LDA predicts that a freestanding sheet of tin monoxide (+2% biaxial strain in its plane) has an EA of 2.9 eV.
r²SCAN predicts that ordered Si$_{0.5}$Ge$_{0.25}$Sn$_{0.25}$ (R3m, no. 160) (-0.5% uniaxial strain along [11-20]) has a volume of 24 Å³/atom.
GGA-PBEsol gives Ge1 Si1 W1 (I4mm, no. 107) (-0.75% biaxial strain in the (001) plane) a DOS near E$_F$ (about ±0.2 eV) of 0.161 states/eV per atom, an average Fermi velocity of 5.012 10⁵ m/s, a strain energy per atom of 2.398 meV/atom and a mean in-plane normal stress in the tension-positive convention of -3.731 GPa.
PET-OMAD-S (machine-learned potential) predicts that C2 Si1 Ti1 (P6$_3$mc, no. 186) has a Hill shear modulus of 78.54 GPa, a Young's modulus (Voigt–Reuss–Hill average) of 205.6 GPa, an elastic constant C$_{11}$ of 318.7 GPa, an elastic constant C$_{12}$ of 114.1 GPa, an elastic constant C$_{13}$ of 103.2 GPa and an elastic constant C$_{33}$ of 336.9 GPa.
GGA-PBE predicts that Tl-2201 (Tl-2201) (I4/mmm, no. 139) (+1.5% biaxial strain in the (100) plane) has a lattice parameter c of 24.20 Å, a crystallographic density D$_x$ of 7.543 g/cm^3, a mean nearest-neighbour distance of 2.145 Å, a minimum first-shell distance around Cu of 1.933 Å and a longest Cu bond length in the first coordination shell of 1.983 Å. Measurements on unstrained Tl2Ba2CuO6 (I4/mmm) find a density of 8.06 g/cm³. Measurements on unstrained Tl2Ba2CuO6 (tetragonal, I4/mmm) find a = 3.87, c = 23.24 Å.
r²SCAN predicts that chromium diantimonide (Fdd2, no. 43) (+3% biaxial strain in the (010) plane) has a net spin moment of 0.0 μ_B/atom. In experiments on unstrained CrSb2 (I4/mcm), the saturation moment per atom is 0.4 μB (saturation moment).
GGA-PBEsol predicts that Ge1 N4 Si1 Sn1 (Cm, no. 8) (-1% biaxial strain in the (001) plane) has a volume of 10 Å³/atom.
r²SCAN predicts that W7Mo (C2/m) (+1.2% biaxial strain in the (001) plane) has a DOS near E$_F$ (about ±0.2 eV) of 0.433 states/eV per atom, a strain energy per atom of 7.930 meV/atom and a mean in-plane normal stress in the tension-positive convention of 6.410 GPa.